DFT results

r2SCAN run on SrAg₄Ge₂ (No. 65) finished: volume = 20.4 Å³/atom
r2SCAN run on HfFeIn₅ (No. 123) finished: volume = 21.4 Å³/atom
r2SCAN run on YSc₄Ga₅ (No. 123) finished: volume = 19.4 Å³/atom
r2SCAN run on TiPdPtIn (No. 216) finished: volume = 16.5 Å³/atom
r2SCAN run on LaRh (P63/mmc) finished: volume = 24.8 Å³/atom
r2SCAN run on Hf3Pd2Cu (P4/mmm) finished: volume = 17.6 Å³/atom
r2SCAN run on SrAu₆Zn₃ (No. 14) finished: volume = 18.9 Å³/atom
r2SCAN run on HfTi₂IrAu₂Al₃ (No. 38) finished: volume = 16.9 Å³/atom
r2SCAN run on LiCe₂GaS₅ (No. 36) finished: volume = 21.1 Å³/atom
r²SCAN+rVV10 run on FeTe (iron telluride) (No. 67) finished: volume = 25.1 Å³/atom; vs experimental value: FeTe (P63/mmc): volume = 17.67 Å³/atom (diffraction)
r²SCAN+U+rVV10 run on MoCl₅ (molybdenum pentachloride) (No. 2) finished: volume = 24.9 Å³/atom; vs experimental value: MoCl5 (C2/m): volume = 25.90 Å³/atom (diffraction)
r²SCAN+U+rVV10 run on K₃Cr₂Cl₉ (No. 176) finished: volume = 24.7 Å³/atom
r2SCAN run on Rb2NaRhH6 (P-3m1) finished: volume = 17.8 Å³/atom
r2SCAN run on Sc6Ru5Pt (Cmmm) finished: volume = 16.4 Å³/atom
r2SCAN run on YV₆Sn₄ (No. 166) finished: volume = 18.0 Å³/atom
r2SCAN run on VPd₄Pt₄ (No. 139) finished: volume = 14.8 Å³/atom
r²SCAN+rVV10 run on LiEuGdSe3 (C2/m) finished: volume = 24.8 Å³/atom
r2SCAN run on CaZnIn (P63/mmc) finished: volume = 23.8 Å³/atom
r²SCAN+U run on Sr₃CoInO₆ (No. 167) finished: volume = 13.3 Å³/atom
r2SCAN run on K4AgZn3F12 (Im-3m) finished: volume = 14.1 Å³/atom
r2SCAN run on CoZnAs (No. 129) finished: volume = 14.1 Å³/atom
r2SCAN run on Ni₄GaP (No. 26) finished: volume = 11.4 Å³/atom
r²SCAN+U run on Mg30CoMnO32 (P4/mmm) finished: volume = 9.4 Å³/atom
r²SCAN+rVV10 run on C₂₂H₂₀N₄O₆ (No. 2) finished: volume = 9.4 Å³/atom
r²SCAN+rVV10 run on TlHgGaCl₄ (No. 12) finished: volume = 33.8 Å³/atom
r²SCAN+rVV10 run on Fr2GeSe3 (C2/m) finished: volume = 38.6 Å³/atom
r²SCAN+rVV10 run on CsSrNdBr6 (P-31c) finished: volume = 42.4 Å³/atom
r2SCAN run on Mg₂Pd₂Zn₃ (No. 12) finished: volume = 15.2 Å³/atom
r²SCAN+rVV10 run on FrCuAmS₃ (No. 63) finished: volume = 26.6 Å³/atom
r²SCAN+U run on CsSrPuBr₆ (No. 163) finished: volume = 45.3 Å³/atom
r²SCAN+rVV10 run on Ag2Cu2Cl7 (C2/m) finished: volume = 24.1 Å³/atom
r2SCAN run on Ba8Ni3Si43 (R32) finished: volume = 20.3 Å³/atom